{"formula": "Ti2NbC2", "sg": "R-3m", "xc": "r²SCAN", "largest atom-resolved magnetic moment [μB]": 0.16, "magnetisation μ0M [T]": 0.13, "magnitude of the spin polarization at the Fermi level [%]": 1, "min(E_non-FM) − EFM [meV per magnetic atom]": 11}
{"formula": "tantalum niobium silicide (Ta4NbSi3)", "sg": "I4/mcm", "xc": "r²SCAN", "ρ [g cm⁻³]": 11.85, "energy above the convex hull of competing phases [meV atom⁻¹]": 59, "atomization energy per atom [eV per atom]": 7.16, "density of states at the Fermi level [per eV per atom]": 0.44}
{"formula": "orthorhombic LiGaS2", "xc": "r²SCAN", "donor level depth EC − ED (hydrogenic model) [meV]": 121.3, "effective donor Bohr radius aD [Å]": 8.3, "ε_static (point-charge screening)": 7.3}
{"formula": "AlSb15Br48(111) surface", "sg": "Cm", "xc": "r2SCAN+rVV10", "surface energy σ [J/m^2]": 0.16}
{"formula": "tantalum iridium boride (Ta2Ir3B5)", "sg": "C2/m", "xc": "r²SCAN", "ρ [g cm⁻³]": 15.61, "energy above the convex hull of competing phases [meV atom⁻¹]": 274, "atomization energy per atom [eV per atom]": 7.14, "density of states at the Fermi level [per eV per atom]": 0.36}
{"formula": "In3AsSe3", "sg": "Cm", "xc": "r2SCAN+rVV10", "ρ [g cm⁻³]": 5.33, "energy above the convex hull of competing phases [meV atom⁻¹]": 18, "atomization energy per atom [eV per atom]": 3.30}
{"formula": "alpha-Ta5Si3", "sg": "I4/mcm", "case": "(211) surface", "xc": "r²SCAN", "electron work function [eV]": 4.33}
{"formula": "Ga3O3(PO4)", "sg": "R3m", "xc": "HSE06", "mean atomic volume [Å³/atom]": 11.1, "measured": "volume 11.06 Å³/atom (293 K, diffraction)"}
{"formula": "Ti-Pd-Cu compound Ti2PdCu2", "sg": "P4/nmm", "case": "(110)-oriented surface", "xc": "the study of adsorption in HSE06+D4 (starting from r2SCAN's structures)", "hydrogen adsorption energy E_ads at the HSE06-D4 level [eV]": -1.06, "CO adsorption energy (HSE06+D4) [eV]": -3.54, "E_ads(H) − E_ads(CO) (HSE06+D4) [eV]": 2.48}
{"formula": "ZnInGaO4", "sg": "Cm", "xc": "HSE06", "theoretical Eg^dir [eV]": 3.29, "theoretical Eg^SOC [eV]": 2.99, "measured": "ZnInGaO4 (R-3m): band gap 3.27 eV (powder, optical gap); ZnInGaO4 (phase not stated): band gap 3.4 eV"}
{"formula": "Nd5Co2O12", "sg": "C2/m", "case": "(310) surface", "xc": "r²SCAN", "surface energy σ [J/m^2]": 0.90}
{"formula": "Zr-Ni compound Zr2Ni7", "sg": "C2/m", "case": "(26-1)-oriented surface, spin polarization neglected", "xc": "r²SCAN", "electron work function [eV]": 4.05}
{"formula": "ilmenite NaSbO3", "xc": "r2SCAN+rVV10", "compression modulus [GPa]": 89}
{"formula": "YB3O6", "sg": "C2/c", "xc": "derived from HSE06, and from the study of self-trapping (r2SCAN+rVV10, with the carrier's self-interaction removed), with any spin-orbit correction", "theoretical energy gap, corrected for any spin-orbit coupling, minus the depth of the self-trapped hole (STH) state measured from the VBM [eV]": 5.26}
{"formula": "calcium mercury zinc sulfide (Ca2HgZnS4)", "sg": "I-42m", "xc": "DD-r2SCANH with spin-orbit coupling", "difference between the lowest direct and fundamental band gaps (E_dir − Eg) in DD-r2SCANH [eV]": 0.13}
{"formula": "orthorhombic LaGaO3", "sg": "Pnma", "xc": "derived from a search for surface states (r2SCAN)", "remark": "may differ on a face or cut of like energy", "fraction of the bulk semilocal band gap retained at the surface [%]": 76}
{"formula": "tantalum gallium phosphide (Ta2GaP)", "sg": "P6_3/mmc", "case": "spin polarization neglected", "xc": "r²SCAN", "formation enthalpy [eV per atom]": -0.42}
{"formula": "hafnium vanadium oxide (HfV2O6)", "sg": "C2/m", "case": "(001)-oriented surface, on: cation, u: V 3", "xc": "r2SCAN+U with 3 eV on V", "energy change upon NH3 adsorption on a metal or metalloid ion [eV]": -0.97}
{"formula": "ordered In0.875Al0.125Sb(110) surface", "sg": "F-43m", "xc": "HSE06, as a correction to r2SCAN+rVV10", "IP_HSE06 [eV]": 4.85, "depth of the HSE06 conduction band edge below the vacuum level at the most stable surface [eV]": 4.00}
{"formula": "Gd3Pt", "sg": "Pnma", "case": "(010) surface", "xc": "RPBE", "DFT-RPBE adsorption energy E_ads of H [eV]": -0.83, "DFT-RPBE adsorption energy E_ads of S [eV]": -3.24, "difference in energy of adsorption (H minus S) at the GGA-RPBE level [eV]": 2.41}
{"formula": "KBa2O", "sg": "Cmme", "xc": "r2SCAN+rVV10", "largest atom-resolved magnetic moment [μB]": 0.07, "magnetisation μ0M [T]": 0.00, "magnitude of the spin polarization at the Fermi level [%]": 0.00}
{"formula": "iron aluminum silicide (Fe4AlSi3)", "sg": "R3", "xc": "r²SCAN", "modulus of rigidity [GPa]": 117, "Young's modulus [GPa]": 289}
{"formula": "Fe-Co-Al compound Fe4CoAl2", "sg": "R-3m", "case": "(11-20)-oriented surface", "xc": "the study of adsorption in BEEF-vdW (on RPBE's structures)", "standard deviation of the oxygen adsorption energy over the BEEF-vdW ensemble [eV]": 0.37}
{"formula": "Ir-Cu compound IrCu3", "sg": "Pm-3m", "xc": "r²SCAN", "modulus of rigidity [GPa]": 61, "Young's modulus [GPa]": 166}